With PET-OMat-S (machine-learned potential), we obtain for Ga2Al3N5 [R3m] a V/N of 11 A^3/atom.
With PET-MAD-S 1.6+D3(BJ) (machine-learned potential), we obtain for zinc-blende gallium(III) antimonide an incompressibility of 51 GPa. When it is measured, the bulk modulus is 57 GPa.
Calculations on trigonal PbSiGe2 [P3m1] with GGA-PBEsol yield a formation energy of 0.3 eV per atom.
Calculations on rock-salt hafnium monocarbide with GGA-PBE yield an incompressibility of 251 GPa. Measurements on it find a bulk modulus of 241 GPa (298 K).